NiMoF6 (R-3) was studied in LDA (remark: doubtful: it relaxed to a cell whose proportions differ from the given one's by over 8%), where its cell volume per atom equals 11.0 A^3/atom.
Within HISS, V3Cu2 (I4/mmm) (under an applied pressure of 6 GPa) is found to have a cell volume per atom of 12.1 A^3/atom.
Ca4Mg4Sn3Ge (I4mm) was studied in MACE-MPA-0 (machine-learned potential), where its cell volume per atom equals 26.5 A^3/atom.
BaSr3O3 (R3m) was studied in vdW-DF-C09, where its cell volume per atom equals 26.6 A^3/atom.
HfW2S6 (P-31m) was studied in r2SCAN+D3(BJ), where its cell volume per atom equals 19.0 A^3/atom.
As measured, unstrained BaZrO3 (Pm-3m) has a volume of 14.73 Å³/atom (diffraction). Within PBEsol, BZO (BaZrO3) (I4/mcm) (+3% (001) biaxial strain) is found to have a cell volume per atom of 15.2 A^3/atom.
Sc2CoIn (P4/mmm) was studied in HISS, where its cell volume per atom equals 19.5 A^3/atom.
Zr3Te2Se (R32) was studied in r2SCAN+SOC, where its cell volume per atom equals 22.9 A^3/atom.
Within PBEsol, gamma-germanium(IV) nitride (Fd-3m) ([001] axis strained uniaxially by -2%) is found to have a cell volume per atom of 9.9 A^3/atom.
Rh4NiAu (P4/mmm) was studied in HSE06, where its cell volume per atom equals 13.7 A^3/atom.
Within HSE06, Ag3Tl2BiO6 (C2/m) is found to have a cell volume per atom of 16.9 A^3/atom.
Within MACE-MPA-0 (machine-learned potential), pyrite platinum pernitride ([001] axis strained uniaxially by +1.5%) is found to have a cell volume per atom of 9.9 A^3/atom.
Within PBEsol, Cs2K2BeBi2 (R3m) is found to have a cell volume per atom of 46.3 A^3/atom.
Within r2SCAN+rVV10, HfV2S2Se4 (P3m1) is found to have a cell volume per atom of 21.2 A^3/atom.
VIr2Rh (P4/mmm) (-1% (110) biaxial strain) was studied in PET-OMAD-S (machine-learned potential), where its cell volume per atom equals 13.3 A^3/atom.
Within HISS, BaPt2As (I-42d) ([110] axis strained uniaxially by -2%) is found to have a cell volume per atom of 27.5 A^3/atom.